First-principles data

r2SCAN gives a (110)-oriented Fr3OI surface (space group No. 221) a surface energy σ of 0.13 J/m2.
HSE06 predicts that Gd4Mo4O11 (space group No. 55) has an average altermagnetic splitting ⟨ΔE⟩ from HSE06 of 0.003 eV.
r2SCAN predicts that thorium monocarbide (space group No. 156) has a V/N of 19.3 Å3/atom. As measured, ThC (Fm-3m) has a volume of 24.46 Å³/atom (diffraction).
r2SCAN gives Zn3ZrO5 (space group Pca21) a V/N of 11.5 Å3/atom.
G0W0 with the Bethe-Salpeter equation (from r2SCAN) gives CaBe(CO3)2 (space group No. 5) (remark: estimated for the indirect exciton, with the direct one at 7.01 eV) a computed optical energy gap from BSE on top of G0W0 of 6.84 eV.
r2SCAN+rVV10 predicts that AgZn2InSe3S (space group P1) has a density of 5.40 g/cm3, an E_hull (compound itself excluded from the hull) of 25 meV per atom and a cohesive energy of 3.22 eV/atom.
r2SCAN+U gives NiOsO4 (space group I41md) a density of 8.30 g/cm3, an E_hull (compound itself excluded from the hull) of 20 meV per atom and a DOS at the Fermi level of 0.19 per eV per atom.
r2SCAN predicts that YVCo3 (space group P-6m2) (remark: the magnetic order is undecided) has a largest atomic magnetic moment of 1.77 Bohr magnetons, a magnetisation μ0M of 0.00 T and an absolute spin polarisation at the Fermi level of 0.00 %.
r2SCAN predicts that D024 ZrPt3 (space group No. 194) has a shear modulus G of 108 GPa and a Young's modulus of 283 GPa.
r2SCAN predicts that NiCu6Sn (space group C2/m) has a net magnetic moment μ of 0.00 μB per atom.
r2SCAN+rVV10 predicts that FeTa2Te6 (space group No. 12) has a V/N of 26.6 Å3/atom.
r2SCAN+rVV10 gives IrMoO5 (space group No. 2) a V/N of 11.3 Å3/atom.
r2SCAN predicts that FeCoAl4 (space group No. 12) has a largest atomic magnetic moment of 0.85 Bohr magnetons, a magnetisation μ0M of 0.15 T, an absolute spin polarisation at the Fermi level of 100 % and a ferromagnetic stabilization energy relative to the lowest competing magnetic order of 7 meV per magnetic atom.
r2SCAN predicts that La4Y4Sc7AlO24 (space group No. 1) has a formation energy of -3.80 eV/atom.
r2SCAN+U predicts that SrMn(CO3)2 (space group No. 2) has a largest atomic magnetic moment of 4.27 Bohr magnetons, a magnetisation μ0M of 0.00 T and a ferromagnetic stabilization energy relative to the lowest competing magnetic order of -4 meV per magnetic atom.
r2SCAN+rVV10 predicts that Ag2ZnCoS3 (space group No. 194) has a net magnetic moment μ of 0.00 μB per atom.